Computed values

CdO2Zn in P3m1, #156
functional: HSE06
calculated smallest direct gap: 1.432 eV

GaInN2 in P-4m2, #115
functional: PBE0
calculated smallest direct gap: 1.953 eV
experimental value: In0.5Ga0.5N (alloy, wurtzite, P63mc): band gap = 1.75 eV (film, 295 K, optical absorption)